Calculated properties

- Rh4Pt5 (I4/mmm): HSE06 hybrid DFT volume 14.4 A^3/atom
- PbTaS2 (Cmcm): r2SCAN meta-GGA volume 21.9 A^3/atom
- Ru4Ir4Ni (I4/mmm): DFT (PBEsol) volume 13.4 A^3/atom
- Cu4I3Cl (P-43m): DFT-LDA volume 24.1 A^3/atom
- H3SBr (R3m): PET-MAD-S 1.6+D3(BJ) (machine-learned potential) (remark: doubtful: it relaxed to a cell whose proportions differ from the given one's by over 8%) volume 15.1 A^3/atom
- MgO3 (Aea2): HSE06 hybrid DFT volume 9.4 A^3/atom
- TiZr3Se12 (Cm): HSE06+D3 volume 23.6 A^3/atom
- Zn4Au3Rh2 (P-3m1): r2SCAN meta-GGA volume 14.7 A^3/atom
- Ag3O4 (P2_1/c): MACE-MPA-0 (machine-learned potential) volume 13.7 A^3/atom [experiment: volume = 12.84 Å³/atom (diffraction)]
- SnBa2Ge (Amm2): r2SCAN meta-GGA volume 36.5 A^3/atom
- BiPd4InSb2 (Imm2): HSE06 hybrid DFT volume 20.7 A^3/atom
- RuLiO3 (P2_1/m): MACE-MPA-0 (machine-learned potential) (remark: doubtful: it relaxed to a cell whose proportions differ from the given one's by over 8%) volume 12.6 A^3/atom